Simulation summary

Crystal, Symmetry, Case, Theory, Remark, top zone-centre optical mode [1/cm], lab value
rocksalt SrO, -, shear strain of +3.6% between the [001] and [110] directions, r²SCAN, without LO-TO splitting, 218, unstrained SrO (Fm-3m): highest zone-centre phonon 227 cm⁻¹ (infrared dielectric response)
Zr3TaN, Pm-3m, -, GGA-PBEsol, without LO-TO splitting, 536, -
RbCO3, R-3c, "biaxial ε∥ = -3.6%, (11-20) plane", PET-OMat-S (machine-learned potential), doubtful: the result may have an error that comes from the set-up or the analysis; without LO-TO splitting, 1374, -
Li2LaYTe4, P2/m, -, r²SCAN, without LO-TO splitting, 217, -